First-principles data

| Crystal | Symmetry | Case | Theory | Remark | Result | measured |
|---|---|---|---|---|---|---|
| cubic ZrO2 | Fm-3m | at 3 GPa | DFT (LDA) | - | calculated minimum direct band gap 3.742 eV | ZrO2 (monoclinic, P21/c) at ambient pressure: smallest direct gap 5.3 eV (electron energy loss spectroscopy) |
| Hf3SiO8 | Immm | - | LAK | - | electron effective mass m* 0.88 m_0 | - |
| SnGaCaH | P3m1, No. 156 | - | PBE+D3 | - | lowest ω_opt(Γ) (< 0 if imaginary) 123.3 1/cm | - |
| moissanite-6H (SiC) | - | +3.6% shear strain between [11-20] and [0001] | DFT-PBE | - | average nearest-neighbor distance 1.885 Å; shortest Si–neighbor distance in the first coordination shell 1.884 Å; d_max from Si to its first coordination shell 1.909 Å | - |
| Ti3Ta2Nb3C4 | P3m1 | - | TPSS | - | calculated electronic band gap 0.00 eV | - |
| Mg3NCl3 | Pm-3m, No. 221 | - | PW91+U | - | V/N 17.0 Å3/atom | - |
| MoWSSe3 | P3m1, No. 156 | - | DFT (LDA) | doubtful: it includes the strain energy of another functional's geometry | ΔH_f -0.76 eV/atom | - |
| monoclinic AgO | - | -0.8% biaxial strain in the (001) plane | DFT-PBE | doubtful: the gap is so narrow that the bands may be crossed or inverted | calculated minimum direct band gap 0.300 eV | - |
| tetrataenite (FeNi) | - | +0.75% uniaxial strain along [001] | DFT (r2SCAN) | - | DOS near E_F (about ±0.2 eV) 0.616 states/eV per atom; mean magnitude of the group velocity on the Fermi surface 4.995 10⁵ m/s; spin polarization near E_F -51.95 %; maximum site-projected spin moment 2.936 μ_B | unstrained Fe0.5Ni0.5 (alloy, Fm-3m): ordered moment 2.6 μB (for Fe, neutron diffraction and magnetometry) |
| Pt2SSe3 | Pm | - | optB88-vdW | doubtful: it relaxed to a cell whose proportions differ from the given one's by over 8% | DOS near E_F (about ±0.4 eV) 0.172 states/eV per atom | - |
| SnMn3C | Pm-3m, No. 221 | - | optB86b-vdW | - | magnetization M 0.61 μ_B/atom | saturation moment per atom 0.234 μB (cubic antiperovskite, powder, 5 K, SQUID magnetization) |
| rock-salt SrS | Fm-3m | - | DFT (LDA) | - | ΔH_f -2.32 eV/atom | formation enthalpy -468.6 kJ/mol (B1, 298 K) |